Computed values

| formula | symmetry | theory | result | experimental value |
|---|---|---|---|---|
| Ga2TeSe | P-6m2 | PBE+D3(BJ) | V/N 27 Å³/atom | - |
| iron boride FeB | Pnma | GGA-PBEsol | ΔE$_{f}$ -0.5 eV/atom | formation enthalpy = -0.3783 eV/atom (quoted from thermochemical reference data) |
| Al4 As3 P1 | P$\bar{4}$3m | PET-OMat-S+D3(BJ) (machine-learned potential) | Vickers hardness predicted by an empirical model 6.189 GPa; longitudinal wave velocity of the polycrystalline aggregate 6.186 km/s; transverse sound velocity v$_{t}$ of the polycrystalline aggregate 3.465 km/s; Debye temperature from elastic constants 409.1 K | - |
| yttrium scandium indium nitride YSc$_{2}$InN$_{4}$ | I4/mmm | GGA-PBEsol | bulk modulus 190 GPa | - |